DFT results

According to DFT-r2SCAN, CoNi3 (space group I4/mmm, tetragonal) has an on-site magnetic moment m_Co of 1.97 μ_B. Experimentally, CoNi3 (alloy, Fm-3m) has an ordered moment of 1.9 μB (for Co, neutron diffuse scattering).

According to DFT-r2SCAN, ZrPd2Zn3 (space group P4mm, tetragonal) has an on-site magnetic moment m_Zr of 0.37 μ_B.